Task: estimate the PBEsol result for sinoite (Si2N2O).
Answer: volume 12.0 Å³ per atom
When it is measured, the volume is 11.76 Å³/atom (diffraction).

Q: What does r2SCAN give for In4Sn [C2/m] (+1.5% biaxial strain in the (001) plane)?
A: The volume is 27.0 Å³ per atom.

Task: estimate the PBEsol result for CsRbI2 [P4/mmm, tetragonal].
Answer: volume 43.7 Å³ per atom

Q: What does r2SCAN give for CaF2-type NiSi2 (+1% strain applied along the [110] axis)?
A: The volume is 13.1 Å³ per atom.
Experiment gives unstrained NiSi2 (Fm-3m) a volume of 13.17 Å³/atom (diffraction).

Task: estimate the optPBE-vdW result for TaAu2 [P63/mmc, hexagonal].
Answer: volume 18.1 Å³ per atom

Task: estimate the WC result for gahnite (ZnAl2O4) (-2.25% strain applied along the [110] axis).
Answer: volume 9.5 Å³ per atom
Measurements on unstrained ZnAl2O4 (Fd-3m) find a volume of 9.44 Å³/atom (diffraction).

Task: estimate the LDA result for Ba2AgCuTe2F2 [P-4m2, tetragonal] (external pressure of 2 GPa).
Answer: volume 21.5 Å³ per atom

Q: What does HSE06 give for W2HfSi2C5 [P3m1, trigonal]?
A: The volume is 12.4 Å³ per atom.

Q: What does r2SCAN give for Ca2Sn4SeS5 [Cmmm, orthorhombic]?
A: The volume is 24.7 Å³ per atom.

Q: What does PBEsol give for Sn7Si [R3m, rhombohedral]?
A: The volume is 32.9 Å³ per atom.

Task: estimate the BEEF-vdW result for NbCdI4 [C2/m].
Answer: volume 38.0 Å³ per atom

Q: What does HISS give for rhombohedral double perovskite Ba2BiSbO6?
A: The volume is 15.4 Å³ per atom.
Experimentally, it has a volume of 15.66 Å³/atom (diffraction).

Q: What does r2SCAN give for Nb3C2P [P63/mmc]?
A: The volume is 12.8 Å³ per atom.

Q: What does PBEsol give for HfZr2O6 [P-31m, trigonal]?
A: The volume is 12.4 Å³ per atom.

Q: What does HSE06 give for MnFe5P [P4/mmm, tetragonal] (remark: doubtful: the cell isn't fully relaxed)?
A: The volume is 14.3 Å³ per atom.

Q: What does r2SCAN give for NbW3CN3 [Pmm2, orthorhombic]?
A: The volume is 10.4 Å³ per atom.